Computed values

Crystal	Symmetry	System	Method	Remark	Result	lab value
Hf2Ta3V2C7	No. 160	+2.4% biaxial strain in the (0001) plane	SCAN	-	density of states within about 0.4 eV of the Fermi level 0.321 states/eV per atom	-
CuCo2MnGe2	No. 164	+2.25% shear strain between [1-100] and [0001]	GGA-PBEsol	-	net moment 0.60 μB per atom	-
AgInO2	No. 156	-	MACE-MPA-0 (machine-learned potential)	without LO-TO splitting	top optical phonon 516 cm⁻¹	AgInO2 (3-layer polytype, R-3m): highest zone-centre phonon = 614 cm⁻¹ (powder, Raman)
InAlO3	No. 161	-	r²SCAN+rVV10	-	mean electron mass 0.31 electron masses	-
ordered Al0.5Ga0.5	No. 123	at 6 GPa	rVV10	doubtful	density of states within about 0.2 eV of the Fermi level 0.367 states/eV per atom	-
Rb2PtSi2	No. 164	-	r²SCAN	-	energy of formation -0.09 eV per atom	-
Li3MgV8O16	No. 8	-	PBE+U	-	net moment 0.46 μB per atom	-
Ag2AlGaTe4	I-4	-	WC	-	calculated band gap 0.61 eV	-